{"compound": "In₂Sb₂C₄N₂H₁₆S₇", "space_group": "C2/c", "method": "DFT-HSE06", "calculated least direct gap [eV]": 3.73}
{"compound": "Dy(OH)₂Br", "space_group": "P2₁/m", "method": "r2SCANh", "remark": "4f levels left out", "calculated least direct gap [eV]": 5.15, "calculated band gap with spin-orbit coupling [eV]": 5.01}
{"compound": "Ca₂HfO₄", "space_group": "Pbca", "method": "DFT-r2SCAN", "calculated least direct gap [eV]": 5.04}
{"compound": "Bi₂GeTe₄", "space_group": "R3̄m", "method": "DFT-HSE06", "calculated least direct gap [eV]": 0.89, "lab value": "band gap = 0.19 eV (trigonal)"}
{"compound": "ZnSc2Se4", "space_group": "Fd-3m", "method": "DFT-HSE06", "calculated least direct gap [eV]": 0.99, "lab value": "band gap = 1.35 eV (powder, diffuse reflectance)"}
{"compound": "β-platinum dioxide", "space_group": "Pnnm", "method": "r2SCANh", "calculated least direct gap [eV]": 1.81, "density [g/cm³]": 11.88, "energy above competing phases [meV/atom]": -173, "lab value": "PtO2 (phase not stated): density = 10200 kg/m³ (298 K)"}
{"compound": "SiS2", "space_group": "P21/c", "method": "HSE06+D3", "calculated least direct gap [eV]": 4.25, "density [g/cm³]": 2.28, "energy above competing phases [meV/atom]": -467, "lab value": "SiS2 (orthorhombic, Ibam): density = 2.02 g/cm³"}
{"compound": "BaGe2O5", "space_group": "Cmce", "method": "DFT-HSE06", "calculated least direct gap [eV]": 3.98}
{"compound": "KCuTiSe₃", "space_group": "P2₁/m", "method": "DFT-HSE06", "calculated least direct gap [eV]": 0.81}
{"compound": "β-tellurium trioxide", "method": "DFT-HSE06", "calculated least direct gap [eV]": 2.95}
{"compound": "Bi₂VO₅", "space_group": "Ama2", "method": "r2SCAN+U", "calculated least direct gap [eV]": 0.80}
{"compound": "KNbWO₆", "space_group": "Ima2", "method": "DFT-HSE06", "calculated least direct gap [eV]": 4.67}
{"compound": "Sr₆N₃ClF₂", "space_group": "P3̄m1", "method": "DFT-HSE06", "calculated least direct gap [eV]": 2.78}
{"compound": "NaCl-type calcium telluride", "method": "PBE0", "calculated least direct gap [eV]": 4.22, "calculated band gap with spin-orbit coupling [eV]": 2.68, "density [g/cm³]": 4.29, "energy above competing phases [meV/atom]": -965, "lab value": "optical gap = 4.1 eV, density = 4.33 g/cm³ (B1)"}
{"compound": "GaRuO4", "space_group": "P21/c", "method": "DFT-HSE06", "calculated least direct gap [eV]": 1.79}
{"compound": "Ag₅Hg₄P₈Cl₅", "space_group": "C2/m", "method": "DFT-HSE06", "calculated least direct gap [eV]": 2.22}
{"compound": "ordered Hg₀.₈Zn₀.₂Se", "space_group": "R3m", "method": "DFT-HSE06", "calculated least direct gap [eV]": 0.11}
{"compound": "Cu₃Ta₇O₁₉", "space_group": "P6₃/m", "method": "DFT-HSE06", "calculated least direct gap [eV]": 2.65, "calculated band gap with spin-orbit coupling [eV]": 2.45}
{"compound": "Li11TiP5", "space_group": "Cm", "method": "DFT-HSE06", "calculated least direct gap [eV]": 1.58}
{"compound": "Sr₂GaGeN", "space_group": "P2₁/m", "method": "DFT-HSE06", "calculated least direct gap [eV]": 1.17}
{"compound": "SiSe (silicon monoselenide)", "space_group": "Pnma", "method": "DFT-HSE06", "calculated least direct gap [eV]": 0.79, "calculated band gap with spin-orbit coupling [eV]": 0.47}
{"compound": "BaSrHfZrO6", "space_group": "F-43m", "method": "DFT-r2SCAN", "calculated least direct gap [eV]": 4.02}
{"compound": "Ti₈O₁₃", "space_group": "R3̄", "method": "DFT-HSE06", "calculated least direct gap [eV]": 0.63}
{"compound": "CuSbS₃", "space_group": "R3̄", "method": "DFT-HSE06", "calculated least direct gap [eV]": 0.93, "calculated band gap with spin-orbit coupling [eV]": 0.86}